Na2H4AlO4Cl (P4/nmm): calculated and measured properties

### Lattice constant a
| source | value | notes |
|---|---|---|
| r²SCAN | 7.509 Å | calculated |
| GGA-PBEsol | 7.549 Å | calculated |
| measured | 7.541 Å | single crystal, single-crystal X-ray diffraction |

### Lattice constant c
| source | value | notes |
|---|---|---|
| GGA-PBEsol | 4.947 Å | calculated |
| r²SCAN | 4.999 Å | calculated |
| measured | 5.059 Å | single crystal, single-crystal X-ray diffraction |